Computed values

formula, symmetry, system, expt., functional, result
SnGe₃, "P4̄m2, #115", P4̄m2 site ordering, -, PBE, lattice constant a 4.229 Å; lattice constant c 6.014 Å; density 5.195 g/cm³; mean distance to the nearest neighbour 2.566 Å
PtCdPb, Imma, -, -, LDA, lattice constant a 5.615 Å; lattice constant b 6.225 Å; lattice constant c 7.110 Å; density 13.76 g/cm³; mean distance to the nearest neighbour 2.785 Å
ZnS, "P3m1, #156", "ε_[0001] = -3.6%, uniaxial", "unstrained ZnS (wurtzite 2H, P63mc): density 4.09 g/cm³ (X-ray density)", PBEsol, lattice constant a 3.823 Å; lattice constant c 29.83 Å; density 4.284 g/cm³; mean distance to the nearest neighbour 2.293 Å; shortest distance from Zn to its first shell of neighbours 2.291 Å; longest distance from Zn to its first shell of neighbours 2.315 Å
Na₆S₅O, "P3, #143", "ε_[11̄00] = +1%, uniaxial", -, PBEsol, lattice constant a 7.539 Å; lattice constant c 5.299 Å; density 2.015 g/cm³; mean distance to the nearest neighbour 2.267 Å; shortest distance from O to its first shell of neighbours 1.718 Å; longest distance from O to its first shell of neighbours 1.718 Å
HfMoN₂, "Imm2, #44", "ε_[100] = -0.5%, uniaxial", -, PBE, lattice constant a 2.982 Å; lattice constant b 11.59 Å; lattice constant c 5.093 Å; density 11.41 g/cm³; mean distance to the nearest neighbour 2.209 Å; shortest distance from N to its first shell of neighbours 2.193 Å
Hf₃NbO₈, "I4̄2m, #121", "ε_[001] = -1.5%, uniaxial", -, PBE, lattice constant a 5.092 Å; lattice constant c 10.27 Å; density 9.432 g/cm³; mean distance to the nearest neighbour 2.047 Å; shortest distance from Nb to its first shell of neighbours 1.996 Å; longest distance from Nb to its first shell of neighbours 1.996 Å
InGa₃PAs₃, "Pmm2, #25", -, -, PBE, lattice constant a 4.102 Å; lattice constant b 8.192 Å; lattice constant c 5.803 Å; density 4.936 g/cm³; mean distance to the nearest neighbour 2.462 Å
KNaMnF6, P321, -, -, PBE+U, lattice constant a 9.461 Å; lattice constant c 5.761 Å
rocksalt PbSe, "Fm3̄m, #225", "(111) biaxial strain, ε = -2%", "unstrained PbSe (Fm-3m): a = 6.14 Å (powder, X-ray diffraction); unstrained PbSe (clausthalite, cubic, Fm-3m): density 8.1 g/cm³ (single crystal)", PBE, lattice constant a 6.178 Å; density 8.069 g/cm³; mean distance to the nearest neighbour 3.089 Å; shortest distance from Se to its first shell of neighbours 3.089 Å; longest distance from Se to its first shell of neighbours 3.089 Å; strain normal to the (111) plane 2.014 %
LaBiIn₂O₆, "P3̄m1, #164", "(0001) biaxial strain, ε = -1.6%", -, PBEsol, lattice constant a 3.710 Å; lattice constant c 12.68 Å; density 7.401 g/cm³; mean distance to the nearest neighbour 2.168 Å; shortest distance from In to its first shell of neighbours 2.099 Å; longest distance from In to its first shell of neighbours 2.142 Å
PdNi₆AgIn₄, "Pmm2, #25", "(001) biaxial strain, ε = +0.75%", -, PBE, lattice constant a 4.465 Å; lattice constant b 5.224 Å; lattice constant c 8.810 Å; density 8.287 g/cm³; mean distance to the nearest neighbour 2.570 Å; shortest distance from In to its first shell of neighbours 2.579 Å
Y₃Mn₆Pb₅, "Immm, #71", -, -, PBE, lattice constant a 4.438 Å; lattice constant b 10.47 Å; lattice constant c 12.89 Å
LiScF4, R-3m, at 7.5 GPa, -, PBE, lattice constant a 3.645 Å; lattice constant c 16.27 Å; density 3.403 g/cm³; mean distance to the nearest neighbour 2.069 Å; shortest distance from Sc to its first shell of neighbours 1.966 Å; longest distance from Sc to its first shell of neighbours 2.173 Å
LaRh₂As₂, "P4/nmm, #129", "(001) biaxial strain, ε = +1.5%", "unstrained LaRh2As2 (CaBe2Ge2-type tetragonal, P4/nmm): a = 4.314, c = 9.88 Å (300 K, x-ray diffraction)", r²SCAN, lattice constant a 4.391 Å; lattice constant c 9.767 Å; density 8.722 g/cm³; mean distance to the nearest neighbour 2.636 Å; shortest distance from As to its first shell of neighbours 2.456 Å; longest distance from As to its first shell of neighbours 2.557 Å
TlTi5Se8, C2/m, at 3 GPa, "TlTi5Se8 (C2/m): a = 18.773, b = 3.583, c = 9.107 Å (diffraction, on the paper's own axes)", PBE, lattice constant a 18.58 Å; lattice constant b 3.518 Å; lattice constant c 9.053 Å; density 6.223 g/cm³; mean distance to the nearest neighbour 2.582 Å; shortest distance from Tl to its first shell of neighbours 3.397 Å
EuInAl₃, "Imma, #74", -, -, PBE+U, lattice constant a 4.487 Å; lattice constant b 6.916 Å; lattice constant c 14.38 Å